[PBE+D3(BJ)] vanadium disulfide, two-dimensional crystal: lattice constant a = 3.141 Å, mean distance to the nearest neighbour = 2.339 Å, height between the outermost atoms = 2.955 Å
[PBE+D3(BJ)] tungsten disulfide, two-dimensional crystal, bilayer, 180° twist, S on top of S: lattice constant a = 3.156 Å, mean distance to the nearest neighbour = 2.410 Å, height between the outermost atoms = 9.797 Å, spacing of the two layers' centres = 6.642 Å
[GGA-PBE] CuAu-ordered Ga0.5In0.5P: lattice constant a = 4.042 Å, lattice constant c = 5.765 Å, density = 4.346 g/cm³, mean distance to the nearest neighbour = 2.449 Å, mean distance from Ga to its 4 nearest neighbours = 2.415 Å
[rev-vdW-DF2] lead(II) bromide, two-dimensional crystal, parallel-stacked bilayer, Br on top of Br: lattice constant a = 4.382 Å, mean distance to the nearest neighbour = 3.056 Å, height between the outermost atoms = 10.65 Å, spacing of the two layers' centres = 7.221 Å
[r2SCAN+D3(BJ)] BiSbSTe2, sheet, two layers, parallel, Te over Te: lattice constant a = 4.195 Å, mean distance to the nearest neighbour = 2.926 Å, height between the outermost atoms = 17.24 Å, spacing of the two layers' centres = 10.04 Å
[PBE+D3(BJ)] SbGaSe2Te, sheet: lattice constant a = 3.929 Å, mean distance to the nearest neighbour = 2.764 Å, height between the outermost atoms = 6.621 Å
[PBE+D3(BJ)] BiSbTe3, two-dimensional crystal, parallel-stacked bilayer, Te on top of Te: lattice constant a = 4.289 Å, mean distance to the nearest neighbour = 3.052 Å, height between the outermost atoms = 18.72 Å, spacing of the two layers' centres = 11.22 Å
[GGA-PBEsol] Mo [Im-3m]: lattice constant a = 3.130 Å, density = 10.39 g/cm³, mean distance to the nearest neighbour = 2.711 Å, mean distance from Mo to its 8 nearest neighbours = 2.711 Å; vs lab value: a = 3.147 Å (bcc, 293 K), density = 10220 kg/m³ (>99% pure)
[PBE+D3(BJ)] Pt3Se4Te2, two-dimensional crystal, bilayer, 0° twist, Se atop Te: lattice constant a = 3.863 Å, mean distance to the nearest neighbour = 2.581 Å, height between the outermost atoms = 27.22 Å, spacing of the two layers' centres = 14.68 Å
[GGA-PBEsol] tetragonal AgNaSe [P4/nmm, no. 129]: lattice constant a = 4.199 Å, lattice constant c = 7.200 Å, density = 5.490 g/cm³, mean distance to the nearest neighbour = 2.826 Å, mean distance from Se to its 9 nearest neighbours = 2.906 Å
[PBE+D3(BJ)] indium monoselenide, two-dimensional crystal, bilayer, 180° twist, Se on top of Se: lattice constant a = 4.017 Å, mean distance to the nearest neighbour = 2.659 Å, height between the outermost atoms = 14.48 Å, spacing of the two layers' centres = 9.092 Å
[PBE+D3(BJ)] indium monotelluride, two-dimensional crystal, parallel-stacked bilayer, Te on top of Te: lattice constant a = 4.291 Å, mean distance to the nearest neighbour = 2.815 Å, height between the outermost atoms = 15.23 Å, spacing of the two layers' centres = 9.631 Å
[r²SCAN] cubic Hf2SrBaO6 [Fm-3m, no. 225]: lattice constant a = 8.271 Å, density = 7.958 g/cm³, mean distance to the nearest neighbour = 2.239 Å, mean distance from Hf to its 6 nearest neighbours = 2.068 Å
[PBE+D3(BJ)] Bi2Te2Se, two-dimensional crystal: lattice constant a = 4.263 Å, mean distance to the nearest neighbour = 3.047 Å, height between the outermost atoms = 7.271 Å
[GGA-PBEsol] FeB-type TiSi [Pnma]: lattice constant a = 6.455 Å, lattice constant b = 3.622 Å, lattice constant c = 4.963 Å, density = 4.348 g/cm³, mean distance to the nearest neighbour = 2.468 Å, mean distance from Ti to its 7 nearest neighbours = 2.603 Å; vs lab value: a = 6.55, b = 3.64, c = 4.99 Å (published cell of synthetic TiSi, on the paper's own axes), density = 4.24 g/cm³ (orthorhombic)
[r2SCAN+D3(BJ)] ZnSnTe2, two-dimensional crystal, bilayer, 0° twist, Te atop Zn: lattice constant a = 4.274 Å, mean distance to the nearest neighbour = 2.706 Å, height between the outermost atoms = 13.49 Å, spacing of the two layers' centres = 8.445 Å
[PBE+D3(BJ)] HfSeTe, two-dimensional crystal, bilayer, 0° twist, Te atop Se: lattice constant a = 3.809 Å, mean distance to the nearest neighbour = 2.738 Å, height between the outermost atoms = 10.41 Å, spacing of the two layers' centres = 7.041 Å
[GGA-PBE] rhombohedral B2NP [R3m, no. 160]: lattice constant a = 2.914 Å, lattice constant c = 14.47 Å, density = 3.118 g/cm³, mean distance to the nearest neighbour = 1.694 Å, mean distance from P to its 4 nearest neighbours = 1.882 Å
[PBE+D3(BJ)] antimony triselenide, two-dimensional crystal, bilayer, 0° twist, Se atop Sb: lattice constant a = 4.005 Å, mean distance to the nearest neighbour = 2.831 Å, height between the outermost atoms = 16.60 Å, spacing of the two layers' centres = 9.718 Å
[r²SCAN] rhombohedral Ti2BiLiO6 [R3, no. 146]: lattice constant a = 5.383 Å, lattice constant c = 13.68 Å, density = 5.913 g/cm³, mean distance to the nearest neighbour = 1.931 Å, mean distance from Ti to its 3 nearest neighbours = 1.858 Å
[PBE+D3(BJ)] tantalum disulfide, two-dimensional crystal, 180°-twisted bilayer with S in the hollow position: lattice constant a = 3.306 Å, mean distance to the nearest neighbour = 2.468 Å, height between the outermost atoms = 9.019 Å, spacing of the two layers' centres = 5.880 Å
[PBE+D3(BJ)] zirconium monochloride, two-dimensional crystal, bilayer, 180° twist, Cl on top of Cl: lattice constant a = 3.395 Å, mean distance to the nearest neighbour = 2.623 Å, height between the outermost atoms = 15.18 Å, spacing of the two layers' centres = 9.319 Å
[PBE+D3(BJ)] hafnium diselenide, two-dimensional crystal, parallel-stacked bilayer, Se on top of Se: lattice constant a = 3.724 Å, mean distance to the nearest neighbour = 2.669 Å, height between the outermost atoms = 9.863 Å, spacing of the two layers' centres = 6.696 Å
[r²SCAN] rocksalt silver chloride: lattice constant a = 5.541 Å, density = 5.597 g/cm³, mean distance to the nearest neighbour = 2.770 Å, mean distance from Ag to its 6 nearest neighbours = 2.770 Å; vs lab value: a = 5.547 Å (sodium chloride structure), density = 5.56 g/cm³ (single crystal, 293 K)
[PBE+D3(BJ)] ordered In0.5Ga0.5S, two-dimensional crystal, bilayer, one layer rotated by 180°, S directly above Ga: lattice constant a = 3.726 Å, mean distance to the nearest neighbour = 2.446 Å, height between the outermost atoms = 12.90 Å, spacing of the two layers' centres = 7.952 Å
[GGA-PBE] monoclinic ordered GaSb0.75As0.25 [Cm, no. 8]: lattice constant a = 16.00 Å, lattice constant b = 4.309 Å, lattice constant c = 7.441 Å, density = 5.257 g/cm³, mean distance to the nearest neighbour = 2.597 Å, β of the conventional cell = 117.7 °
[PBE+D3(BJ)] MoS2, sheet, two layers, turned 180°, S over S: lattice constant a = 3.150 Å, mean distance to the nearest neighbour = 2.401 Å, height between the outermost atoms = 9.767 Å, spacing of the two layers' centres = 6.630 Å
[PBE+D3(BJ)] Sb2SeTe2, two-dimensional crystal, bilayer, 0° twist, Te atop Se: lattice constant a = 4.156 Å, mean distance to the nearest neighbour = 2.947 Å, height between the outermost atoms = 18.14 Å, spacing of the two layers' centres = 10.85 Å
[GGA-PBE] orthorhombic Zr2LaCsO6 [Amm2, no. 38]: lattice constant a = 8.403 Å, lattice constant b = 5.941 Å, lattice constant c = 5.999 Å, density = 6.102 g/cm³, mean distance to the nearest neighbour = 2.213 Å, mean distance from Zr to its 6 nearest neighbours = 2.125 Å
[rev-vdW-DF2] WSeTe, two-dimensional crystal, bilayer, 0° twist, Te atop Se: lattice constant a = 3.415 Å, mean distance to the nearest neighbour = 2.615 Å, height between the outermost atoms = 10.98 Å, spacing of the two layers' centres = 7.467 Å
[GGA-PBEsol] rocksalt zirconium nitride [Fm-3m, no. 225]: lattice constant a = 4.544 Å, density = 7.450 g/cm³, mean distance to the nearest neighbour = 2.272 Å, mean distance from Zr to its 6 nearest neighbours = 2.272 Å; vs lab value: a = 4.61 Å (rock salt), density = 7.09 g/cm³ (cubic, 298 K)
[GGA-PBEsol] orthorhombic MoWTi2Si4 [Pmm2, no. 25]: lattice constant a = 3.044 Å, lattice constant b = 8.010 Å, lattice constant c = 4.700 Å, density = 7.068 g/cm³, mean distance to the nearest neighbour = 2.599 Å, mean distance from Ti to its 12 nearest neighbours = 2.747 Å